First-principles data

At the DFT (r2SCAN) level, LiBa2Fe2N3 (C2/c) shows a shear modulus of 31.4 GPa and a Young's modulus of 82 GPa.

At the r2SCAN+rVV10 level, AgCd₂GaS₄ (Pmn2₁, No. 31) shows a calculated band gap of 1.6 eV. When it is measured, the band gap is 2.28 eV (single crystal, 297 K, optical absorption edge).

According to DFT (r2SCAN), Ca3CrSe5 (P63/mcm) has a volume of 23 Å³/atom.

According to DFT (r2SCAN), the (110) surface of Cs4PaO5 (I4) has a surface energy of 0.2 J/m2.

At the hybrid DFT (HSE06) level, RbAgZrS₃ (P2₁/m, No. 11) shows a calculated least direct gap of 1.73 eV.

According to DFT (r2SCAN), the (100) facet of MnOs (Pm3̄m, No. 221) has a surface energy of 2.9 J/m2.

According to DFT-PBEsol, LiMgPtGe (F4̄3m, No. 216) has a bulk modulus of 94 GPa.

According to DFT (r2SCAN), ordered Mg₀.₆Hg₀.₄Se (C2, No. 5) (carriers: holes, per-atom: 0.1) has a superconducting temperature with 0.1 holes per atom in r2SCAN of 0.6 K, a superconducting temperature by anisotropic theory with 0.1 holes per atom in r2SCAN of 0.6 K, an electron-phonon coupling λ with 0.1 holes per atom in r2SCAN of 0.50 and a logarithmic mean energy of the phonons that couple with 0.1 holes per atom in r2SCAN of 5.7 meV.

According to DFT-PBEsol, the (100) facet of Ga (Fm3̄m, No. 225) has a work function of 4.2 eV. In the lab, Ga (Cmce) shows a work function of 4.1 eV.

According to DFT (r2SCAN), LaNiZn₁₁ (C2/m, No. 12) has a phonon-limited resistivity at 300 K along the best direction in r2SCAN of 18.62 μΩ cm.

According to DFT (r2SCAN), Sc₂O₂Se (P6₃/mmc, No. 194) has a calculated least direct gap of 2.31 eV.

According to DFT (r2SCAN), the (102) facet of ordered ZnTe₀.₂₅Se₀.₅S₀.₂₅ (I4̄2m, No. 121) has a surface energy of 0.4 J/m2.